1. (0 0 1) MnLaSi2 surface [Cmcm], 6.0 Å thin film: PBEsol mean nearest-neighbor separation 2.523 Å, film thickness t from the outermost nuclear positions 4.212 Å, shortest interatomic distance 2.302 Å
2. (1 1 0) RuMoSi surface [F-43m], 10.2 Å thin film: LDA density of states within about 0.2 eV of the Fermi energy 0.679 states/eV per atom
3. (1 1 0) ordered Zr0.5Ti0.5S surface [P4mm], 9.8 Å thin film: RPBE (remark: doubtful: it includes the strain energy of another functional's geometry) specific surface energy 0.16 J m⁻²
4. ordered Zr0.75Ti0.25Re2 [P3m1]: AM05 (remark: doubtful: it includes the strain energy of another functional's geometry) ΔH_mix relative to ZrRe2 (P63/mmc) and TiRe2 (P63/mmc) 3.408 meV/atom
5. Li2SbAsO6 [R3]: PBEsol average volume per atom 10.5 A^3/atom
6. CoNi [R-3m]: r2SCAN+rVV10 density of states within about 0.2 eV of the Fermi energy 1.020 states/eV per atom, mean Fermi velocity ⟨v_F⟩ 3.746 10⁵ m/s, spin polarization ratio near the Fermi energy -73.84 %, maximum atom-resolved spin moment 1.870 Bohr magnetons; vs expt.: CoNi (Fm-3m): ordered moment 1.8 μB (for Co, neutron diffraction)
7. monoclinic GaInO3: r2SCAN average volume per atom 12.3 A^3/atom; vs expt.: GaInO3 (P63/mmc): volume 11.42 Å³/atom (diffraction)
8. rutile (TiO2), (1 0 1) facet, 12.5 Å thin film: PBE mean nearest-neighbor separation 1.876 Å, film thickness t from the outermost nuclear positions 11.43 Å, shortest interatomic distance 1.806 Å
9. (1 1 0) cubic BAs surface [F-43m], 6.8 Å thin film: LAK (remark: doubtful: it includes the strain energy of another functional's geometry) specific surface energy 1.59 J m⁻²
10. (11-20) CuRh surface [P-6m2], 5.3 Å thin film: PBEsol (remark: doubtful: it includes the strain energy of another functional's geometry) specific surface energy 2.33 J m⁻²
11. (1 1 0) Heusler InCo2Fe surface, 8.3 Å thin film: PBE density of states within about 0.2 eV of the Fermi energy 0.880 states/eV per atom, spin polarization ratio near the Fermi energy -39.42 %, maximum atom-resolved spin moment 2.704 Bohr magnetons
12. BiSbSe2Te [R-3m], 2D sheet, 2L: PBE+D3(BJ) CBM effective mass 0.10 m0
13. (11-20) FeCo surface [P-6m2], 6.1 Å thin film: r2SCAN (remark: doubtful) specific surface energy 3.71 J m⁻²
14. ZnTe, Sb_{Te}, on 1 of 16 sublattice sites: PBEsol (remark: doubtful: it includes the strain energy of another functional's geometry) energy of substitution 1.40 eV
15. Be2Li2GeS [P4mm], V_{Ge}×, 24-site supercell: PBE (remark: doubtful: the moment doesn't fit the electron count, so bands are partly filled on this k-mesh) total spin moment m_s of the cell 0.889 Bohr magnetons, maximum atom-resolved spin moment 0.029 Bohr magnetons
16. Mo2Te3S [Cm], sheet, 2 layers: rev-vdW-DF2 (remark: doubtful) VBM depth below vacuum 5.41 eV
17. MgCd2O3 [P-3m1], (10-10) surface, 8.4 Å film: LDA work function 5.54 eV
18. Ni [Fm-3m], (111) surface, 22.3 Å film: PBE specific surface energy 1.90 J m⁻²; vs expt.: Ni (Fm-3m): mean surface energy 2.28 J/m² (crystal-vapor)
19. ordered Si0.5Ge0.5O2 [P63mc]: rSCAN (remark: doubtful: it includes the strain energy of another functional's geometry) E_f -2.32 eV atom⁻¹
20. Ta2WSi6 [C222]: PBE unit-cell parameter a 4.738 Å, unit-cell parameter b 8.293 Å, length of lattice vector c 6.558 Å, theoretical density 9.205 g/cc, mean nearest-neighbor separation 2.563 Å, shortest interatomic distance 2.547 Å
21. (1 1 0) fluorite-type NiSi2 surface, 9.5 Å thin film: PBEsol mean nearest-neighbor separation 2.302 Å, film thickness t from the outermost nuclear positions 7.697 Å, shortest interatomic distance 2.262 Å
22. HfZr3CN3 [P3m1], O substituting for N (next to 1 C, 3 Hf, 1 N and 3 Zr), 16.7% O: r2SCAN density of states within about 0.4 eV of the Fermi energy 0.237 states/eV per atom
23. Zn2SSe [Cm], (010) surface, 5.8 Å film: PBEsol CBM depth below vacuum 3.72 eV
24. LuScPCl [R3m]: WC (remark: doubtful: it includes the strain energy of another functional's geometry) E_f -1.52 eV atom⁻¹